DFT results

## w-AlN, neutral aluminum self-interstitial (Al_i), supercell of 48 atoms, under aluminum-rich conditions
SCAN results
remark: doubtful: it includes the strain energy of another functional's geometry
energy of formation: 10.0 eV

## TiIrSi2 (space group Pmn21), (100) surface, 5.9 Å film
r2SCAN results
remark: doubtful: it includes the strain energy of another functional's geometry
E_surf: 1.5 J m⁻²

## NaLi2Sb (space group P6_3mc)
PBEsol results
mass density: 2.919 g cm⁻³
mean nearest-neighbor separation: 2.854 angstrom
cell parameter a: 4.806 angstrom
length of lattice vector c: 9.022 angstrom
mean bond length at the Na site for 9-fold coordination: 3.136 angstrom
mean bond length at the Li site for 9-fold coordination: 3.051 angstrom

## NiRhCuAl (space group Pmm2)
PBEsol results
transverse elastic wave velocity in the polycrystal: 2.817 km s⁻¹
Debye temperature from elastic constants: 409.1 K

## PtNiSe2 (space group R3m), 2D form, N = 4 layers
PBE+D3(BJ) results
cleavage energy E_cl: 0.9 J m⁻²

## TiCo2Al2 (space group I4mm)
revPBE results
remark: doubtful: it includes the strain energy of another functional's geometry
formation energy from the elements: -0.5 eV atom⁻¹

## Sc2ZnGeO6 (space group R3), substitutional fluorine on the oxygen site (F_O) (4-fold site), 16.7% F doping
PBE results
remark: doubtful
length of lattice vector c: 14.67 angstrom
ΔV/V (per-atom volumes): 3.773 %

## NaBiO2 (space group P2_1/m), (001)-oriented surface, thickness t = 12.9 Å
r2SCAN results
remark: doubtful: the cells may differ in a second way, such as a distortion that only some of them made, so their differences needn't come from the stated change
E_vac − E_VBM: 4.5 eV

## Ga3AlP3As (space group Amm2), substitutional lead on the aluminum site (Pb_Al), sublattice concentration 1/4
PBE results
cell parameter a: 3.979 angstrom
unit-cell parameter b: 7.936 angstrom
length of lattice vector c: 11.23 angstrom
⟨d_NN⟩ (dopant site, 4-fold coordination): 2.704 angstrom
ΔV/V (per-atom volumes): 3.023 %

## epsilon-FeSi-type NiSi, (001)-oriented surface, thickness t = 11.3 Å
PBE results
WF: 4.7 eV
experimental value: NiSi (Pnma): work function = 4.82 eV

## Co5Os (space group R32)
optB88-vdW results
remark: doubtful: it includes the strain energy of another functional's geometry
alloy formation energy referenced to the P63/mmc phases of osmium and cobalt: 63.37 meV atom⁻¹

## Ru2NbVO8 (space group Immm)
PBEsol results
atomic volume: 10 Å³/atom

## Sb6SSe4Te4, substitutional silicon on the antimony site (Si_Sb) (site 3 of 4) in a sheet, 16.7% Si doping
PBEsol results
remark: doubtful
WF: 4.8 eV

## ZnTe, film, in (10-10) orientation,, ~7 Å thick
PBE+D3(BJ) results
EA: 3.3 eV

## Ta2W2CN3 (space group Cmm2), neutral tungsten-on-tantalum antisite (W_Ta), supercell of 32 atoms
r2SCAN results
D(E) averaged from about 0.4 eV below to about 0.4 eV above E_F: 0.274 states/eV per atom

## TiMo2 (space group P2_1/m)
PET-OMat-S (machine-learned potential) results
G_H: 61.70 GPa
polycrystalline Young's modulus (Hill): 166.9 GPa

## BaCoFeAs2 (space group I-4m2), (100)-oriented surface, thickness t = 7.7 Å
PBEsol results
remark: doubtful
D(E) averaged from about 0.2 eV below to about 0.2 eV above E_F: 0.748 states/eV per atom

## WMoGe2Si2 (space group P4mm), substitutional manganese on the tungsten site (Mn_W), sublattice concentration 1/4
PBE results
cell parameter a: 3.268 angstrom
length of lattice vector c: 8.059 angstrom
⟨d_NN⟩ (dopant site, 10-fold coordination): 2.647 angstrom
ΔV/V (per-atom volumes): -1.167 %

## CdCl2 (space group R-3m), 2D form, N = 4 layers
HSE06@PBE results
E_vac − E_VBM: 8.9 eV

## PbTe (space group Fm-3m), (110) surface, 18.1 Å film
r2SCAN+rVV10 results
computed band-gap energy: 1.0 eV
experimental value: bulk PbTe (rock salt, Fm-3m): band gap = 0.19 eV (4 K, earlier experiment)

## chalcopyrite AgGaSe2, (110)-oriented surface, thickness t = 8.4 Å
PBEsol results
mean nearest-neighbor separation: 2.422 angstrom
distance between the top and bottom atomic planes of the slab: 7.366 angstrom
min. internuclear distance: 2.309 angstrom

## SrSi2 (space group P4332), (001) surface, 9.7 Å film
PBE results
WF: 3.6 eV

## TiMo2SiC4 (space group P3m1)
r2SCAN results
D(E) averaged from about 0.4 eV below to about 0.4 eV above E_F: 0.469 states/eV per atom

## NaBiAsBr (space group R3m)
SevenNet-0+D3(BJ) (machine-learned potential) results
bulk modulus: 29 GPa

## HfNbC2 (space group P4/mmm), (110)-oriented surface, thickness t = 4.6 Å
PBE results
WF: 3.2 eV

## InSb3Se3Te3 (space group P1), neutral vacancy on the tellurium sublattice (V_Te) (next to 2 In and 1 Sb), 30-atom supercell, referenced to the pure elements
r2SCAN+D3(BJ) results
remark: doubtful: it includes the strain energy of another functional's geometry
energy of formation: 1.3 eV

## cotunnite (PbCl2) (space group Pnma), (100) surface, 7.5 Å film
WC results
remark: doubtful: it includes the strain energy of another functional's geometry
E_surf: 0.6 J m⁻²

## RbCdScN2 (space group Pmm2)
r2SCAN results
computed widest band gap in the vicinity of the Fermi level: 0.646 eV
computed HOMO-LUMO energy gap ΔE_HL: 0.646 eV

## PdNiGeSi (space group P2_1/m), (010)-oriented surface, thickness t = 3.4 Å
PBEsol results
E_surf: 1.4 J m⁻²

## Na2BiSbSe4 (space group Imma)
PBE+rVV10L results
remark: doubtful: it includes the strain energy of another functional's geometry
formation energy from the elements: -0.7 eV atom⁻¹

## Ga3Al3N5P (space group P3m1), neutral vacancy on the gallium sublattice (V_Ga) (site 1 of 3), 36-atom supercell, referenced to the pure elements
LDA results
energy of formation: 4.3 eV

## Cd2Hg2ZnS5 (space group Imm2)
PBEsol results
transverse elastic wave velocity in the polycrystal: 1.786 km s⁻¹
Debye temperature from elastic constants: 208.1 K